Ga7P3As2Sb2 [Cm] by TASK => calculated widest gap near the Fermi level 1.412 eV, calculated gap between filled and empty levels 1.412 eV
scheelite LuVO4, substitutional copper impurity at the vanadium site, substituted fraction x = 1/4 by HISS (remark: doubtful) => calculated widest gap near the Fermi level 1.102 eV [observed: LuVO4 (I41/amd): optical gap = 3.76 eV (at an unstated temperature, by optical absorption, on a single crystal)]